Computed values

With PBEsol, we obtain for Al7P2As3N2 in R3m, #160 a lowest zone-center optical phonon frequency (negative if imaginary) of 43.26 cm-1.
With SCAN, we obtain for L12 YAl3 in Pm-3m, #221 an average DOS within approximately ±0.2 eV of the Fermi level of 0.292 states/eV per atom and an average vF of 8.352 10⁵ m/s.
With LDA, we obtain for Hf3Te2Se in R32, #155 an incompressibility of 126 GPa.
Calculations on ordered GaP0.6As0.4 in R3m, #160 (fixed In5P3As2 cell) with HSE06 yield a theoretical electronic band gap of 0.16 eV. When unstrained GaP0.6As0.4 (alloy, F-43m) is measured, the band gap is 2.1 eV (300 K).
Calculations on Al2InSc3N6 in Pmmm, #47 with PBEsol (remark: doubtful) yield an average electronic part of the relative permittivity of 10.17 and a n∞ (orientational average) of 3.190.
Calculations on gamma-TaNO (+1.2% biaxial strain parallel to (100)) with r2SCAN+SOC yield an elastic strain energy of 4.434 meV atom⁻¹ and an average of the two in-plane principal stresses (tension taken as positive) of 4.403 GPa.
With PBEsol, we obtain for Cd2Al in P-62m (remark: without LO-TO splitting) a top zone-centre optical mode of 204 cm-1.
Calculations on ordered Ga0.75Al0.25As0.25Sb0.5P0.25 in Pm, #6 with LDA yield an average volume per atom of 24.2 Å³ per atom.
Calculations on GaGd3O in Pm-3m, #221 with MACE-MPA-0 (machine-learned potential) (remark: not the ground state) yield an average volume per atom of 22.0 Å³ per atom.
With r2SCAN, we obtain for Al5As2Bi3 in R3m, #160 (fixed Al5As2Sb3 cell) an avg. NN distance rNN of 2.546 Å and a mean distance between the bismuth site and the 4 closest atoms of 2.651 Å.
Calculations on NbTaC in P31m, #157 with vdW-DF-cx yield an average DOS within approximately ±0.2 eV of the Fermi level of 0.392 states/eV per atom.
With r2SCAN, we obtain for MoTiZr in P3m1, #156 a bulk resistivity × MFP, basal plane of 26.37 10⁻¹⁶ Ω m² and a ρλ along the c-axis of 6.437 10⁻¹⁶ Ω m².
With revPBE0, we obtain for ordered Mg0.25Zn0.25Cd0.5Te in Cm, #8 a VRH shear modulus G of 16.00 GPa, a Young's modulus E in the Hill approximation of 42.16 GPa, a maximum zone-centre vibrational frequency of the computational cell of 253.0 cm-1, a ΔE_mix vs. Cm MgCdTe2 and Cm ZnCdTe2 of 4.019 meV atom⁻¹, a Voigt-Reuss-Hill Poisson ratio ν_VRH of 0.317 and a longitudinal wave velocity of the polycrystalline aggregate of 3.442 km s⁻¹.
With HSE06, we obtain for ZrYGe in P4/nmm, #129 an incompressibility of 88 GPa.
Calculations on NbTiY2Ge2 in P-4m2, #115 with PBEsol yield a magnetic moment of 0.00 μB per atom.
Calculations on HfV4Mo3 in P4/mmm with PET-OMat-S (machine-learned potential) (remark: without LO-TO splitting) yield a top zone-centre optical mode of 264 cm-1.
With r2SCAN, we obtain for Mo2WC3 in Cm, #8 a resistivity ρ at 300 K of 9.8 μΩ cm.
With PBEsol, we obtain for CuScCaTe3 in Cmcm, #63 a formation energy from the elements of -1.07 eV/atom.
With TASK, we obtain for Ba2AsI in R3m, #160 (remark: doubtful) a direction-averaged hole mass mh (harmonic mean) of 2.427 m₀.
Calculations on InMn2P2 in Cmmm, #65 with PBEsol (remark: not the ground state) yield a magnetic moment of 0.53 μB per atom.
With TASK, we obtain for Bi2PbSrCs2 in P-4m2, #115 an average DOS within approximately ±0.2 eV of the Fermi level of 0.164 states/eV per atom.
With PBEsol, we obtain for wurtz-stannite CdCu2SiS4 (+1.5% axial strain along [010] at fixed cross-section) an elastic strain energy of 1.555 meV atom⁻¹ and a σ_uniaxial (tensile > 0) of 1.765 GPa.
With PET-MAD-S 1.6 (machine-learned potential), we obtain for Zn2Cd2CaTe5 in R3m, #160 (+1.5% strain applied along the [0001] axis) (remark: without LO-TO splitting) a top zone-centre optical mode of 232 cm-1.
With EAM (force field), we obtain for Mo3Ta2 in I4/mmm, #139 a VRH shear modulus G of 94.96 GPa, a Young's modulus E in the Hill approximation of 250.2 GPa, an elastic stiffness constant C11 of 339.2 GPa, an elastic stiffness constant C12 of 172.6 GPa, an elastic stiffness constant C13 of 170.8 GPa and an elastic stiffness constant C33 of 349.7 GPa.
Calculations on HfPtO4 in I41md with PBEsol yield an elastic stiffness constant C13 of 201.2 GPa, an elastic stiffness constant C33 of 387.9 GPa, an elastic stiffness constant C44 of 86.73 GPa, a Voigt-Reuss-Hill Poisson ratio ν_VRH of 0.346, a longitudinal wave velocity of the polycrystalline aggregate of 5.750 km s⁻¹ and a transverse wave speed cT in a polycrystalline solid of 2.788 km s⁻¹.
Calculations on BaZnGa3 in I-4m2 with vdW-DF2 yield a formation energy from the elements of -0.45 eV/atom.
Calculations on GeSn2 in P3m1, #156 with r2SCAN yield a lowest zone-center optical phonon frequency (negative if imaginary) of 27.00 cm-1.
Calculations on Mg2Zn5Se2Te5 in R3m with SevenNet-0 (machine-learned potential) yield an elastic stiffness constant C44 of 13.46 GPa, a Voigt-Reuss-Hill Poisson ratio ν_VRH of 0.335, a longitudinal wave velocity of the polycrystalline aggregate of 3.652 km s⁻¹, a transverse wave speed cT in a polycrystalline solid of 1.817 km s⁻¹ and a θD^el of 197.8 K.
Calculations on ordered CuGaS0.5Te1.5 in C2, #5 (applied [100]–[010] shear of +5.4%) with HSE06 yield a theoretical minimum vertical band gap of 1.331 eV, an elastic strain energy of 9.229 meV atom⁻¹ and a shear stress τ of 2.168 GPa.
Calculations on Ga2PdV in P4/mmm, #123 with PBEsol yield an average DOS within approximately ±0.2 eV of the Fermi level of 0.577 states/eV per atom, an average vF of 3.610 10⁵ m/s, a VRH shear modulus G of 54.77 GPa, a Young's modulus E in the Hill approximation of 148.0 GPa, an elastic stiffness constant C11 of 273.7 GPa and an elastic stiffness constant C12 of 70.94 GPa.
With PBEsol, we obtain for Cu9Au2Pt in P-3m1, #164 an average volume per atom of 12.6 Å³ per atom.
With LDA, we obtain for ordered Zr0.5Ti0.5S2Br2 in C2, #5 a theoretical electronic band gap of 0.92 eV.